Computed values

crystal & symmetry & system & method & result & experimental value \\
\hline
Ge-IV & - & - & PBE & density 5.489 g/cm³; mean distance to the nearest neighbour 2.477 Å; lattice constant a 7.058 Å; shortest distance from Ge to another atom 2.477 Å & density 5846 kg/m³ (δ, cubic, metastable, decompressed from high pressure), a = 6.932 Å \\
scandium niobium oxide (ScNbO$_4$) & P$\bar{4}$m2, tetragonal & constrained to the AlNbO$_4$ lattice & PBE & mean distance to the nearest neighbour 1.984 Å; mean distance from the Sc site to its 4 nearest neighbours 2.022 Å & - \\